DFT (r2SCAN) gives MoSi4C5 (space group R3m) (-1% biaxial strain in the (0001) plane) a unit cell dimension a of 3.060 Å, a cell parameter along the c axis of 39.41 Å, a density of 4.182 g/cc, an average nearest-neighbor distance of 1.886 Å, a d_min(Si–first shell) of 1.869 Å and a distance from silicon to the furthest atom in its first coordination sphere of 1.912 Å.
DFT-PBEsol predicts that orthorhombic Ga2GeS5 (space group #63) has a hole conductivity effective mass (directional harmonic mean) of 1.123 m0 and a median optical excitation energy of 4.177 eV.
PBEsol+SOC predicts that tetragonal Mn3FeAl4 (space group #123) has a DOS within ~0.2 eV of E_F of 0.762 states/eV per atom, a largest atomic spin magnetic moment of 2.010 μ_B and a maximum magnitude of the site-projected orbital moment of 0.051 μ_B.
HSE06+D3(BJ) predicts that C12H8AuN5O3 (space group C2) (+1.5% biaxial strain in the (001) plane) has a theoretical E_gap of 2.40 eV.
DFT (r2SCAN) predicts that NaUO4 (space group R-3m) (+1.2% biaxial strain in the (0001) plane) (remark: without LO-TO splitting) has a highest-frequency Γ mode without LO–TO splitting of 765 1/cm.
LDA (VWN) gives MoTe2 (space group P-6m2) (at 2 GPa) a theoretical E_gap of 0.67 eV. Measurements on MoTe2 (phase not stated) at ambient pressure find a band gap of 1.0 eV (bulk).
MACE-MPA-0+D3(BJ) (machine-learned potential) predicts that orthorhombic CI3F (space group #62) has a mean atomic volume of 34.0 A^3/atom.
MACE-MPA-0 (machine-learned potential) predicts that monoclinic MnPt2Co3 (space group #12) has a mean atomic volume of 13.0 A^3/atom.
r2SCAN+D3(BJ) predicts that monoclinic C6H2Cl2O4 (space group #14) (at 6 GPa) (remark: without LO-TO splitting) has a highest-frequency Γ mode without LO–TO splitting of 3061 1/cm.
r2SCAN+D3(BJ) predicts that 1T-platinum(IV) sulfide (+6.75% shear strain between [11-20] and [0001]) has a m_e* of 0.29 m0.
DFT-PBEsol predicts that cubic RuBiO3 (space group #221) (on the lattice of CrBiO3) has a theoretical E_gap of 0.00 eV.
MACE-MPA-0+D3(BJ) (machine-learned potential) predicts that monoclinic In4Se5S3 (space group #8) (Cm order with 52% unlike pairs) has an energy relative to the Cm ordering with 44% unlike pairs of -9.611 meV atom⁻¹.
DFT-PBEsol gives tetragonal NiAgIn4 (space group #123) a ΔH_f of -0.09 eV atom⁻¹.
DSH gives monoclinic CoAlCl6 (space group #5) a theoretical E_gap of 5.01 eV.
DFT-PBEsol gives cubic BaSrLaRuO6 (space group #216) (remark: not the ground state) a theoretical E_gap of 0.00 eV.
MN15-L predicts that MnAl3 (space group P42/mnm) (-0.8% biaxial strain in the (001) plane) has a DOS within ~0.4 eV of E_F of 0.485 states/eV per atom, a spin polarization ratio near the Fermi energy of -13.46 % and a largest atomic spin magnetic moment of 1.717 μ_B.
CHGNet 0.3.0 (machine-learned potential) gives MgSiO3 post-perovskite (space group Cmcm) (-1.2% uniaxial strain along [100]) a mean atomic volume of 8.3 A^3/atom. Measurements on unstrained MgSiO3 (Pbca) find a volume of 10.42 Å³/atom (diffraction).
DFT (r2SCAN) gives Au4Hf2Se5S (space group Pm) (remark: doubtful: it includes the strain energy of another functional's geometry) a ΔH_f of -0.65 eV atom⁻¹.
DFT-PBEsol gives CeSeF (space group P4/nmm) a mean atomic volume of 18.9 A^3/atom.
PET-MAD-S 1.6 (machine-learned potential) predicts that tetragonal Mo6SnGe (space group #123) has a bulk modulus B_0 of 197 GPa.
DFT (r2SCAN) predicts that RuAl5 (space group P-3m1) has a C33 of 208.3 GPa, a C44 of 54.71 GPa, a Poisson's ratio (Voigt–Reuss–Hill average) of 0.258, a longitudinal sound speed in the polycrystalline material of 6.866 km/s, a transverse acoustic velocity v_T in polycrystalline form of 3.923 km/s and a Debye temperature from elastic constants of 522.3 K.
DFT-PBEsol predicts that tetragonal gallium sesquisulfide (space group #109) (-2% uniaxial strain along [001]) has a m_e* of 0.28 m0.
DFT (r2SCAN) gives chalcopyrite CdSiAs2 (space group I-42d) (+2% uniaxial strain along [001], other dimensions held) a m_e* of 0.07 m0.
DFT-PBEsol gives tetragonal lanthanum orthoantimonate (space group #88) a theoretical E_gap of 2.66 eV.
DFT-PBEsol gives triclinic Y2Au2ZnHg2 (space group #2) (P-1 order with 25% unlike pairs) a mean atomic volume of 21.0 A^3/atom.
DFT-PBEsol gives Nb2VCr (space group P4/mmm) a Debye temperature from elastic constants of 263.6 K.
DFT-PBEsol predicts that monoclinic CdSnSTe (space group #8) has a mean atomic volume of 25.0 A^3/atom.
DFT-PBEsol gives Cu2ZnGeS4 (space group Ama2) a theoretical E_gap of 0.35 eV. In experiments on Cu2ZnGeS4 (phase not stated), the band gap is 2.0 eV (direct).
hybrid DFT (HSE06) gives hexagonal La3CuZrS7 (space group #173) (-2.4% biaxial strain in the (10-10) plane) a theoretical direct band gap of 2.824 eV, a hole conductivity effective mass (directional harmonic mean) of 1.116 m0, an E(ε) − E(0) of 7.235 meV atom⁻¹ and a mean in-plane stress σ_∥ (positive = tensile) of -2.061 GPa.
DFT-PBEsol gives hexagonal antimony(III) fluoride (space group #194) a m_e* of 4.01 m0.
r2SCAN+SOC predicts that rhombohedral V2Cr3Ru (space group #166) has a DOS within ~0.2 eV of E_F of 1.108 states/eV per atom, a largest atomic spin magnetic moment of 0.874 μ_B and a maximum magnitude of the site-projected orbital moment of 0.030 μ_B.
r2SCAN+rVV10 predicts that monoclinic Hf5PbSe8 (space group #12) (+1% biaxial strain in the (100) plane) has a DOS within ~0.4 eV of E_F of 0.442 states/eV per atom, an E(ε) − E(0) of 1.968 meV atom⁻¹ and a mean in-plane stress σ_∥ (positive = tensile) of 1.336 GPa.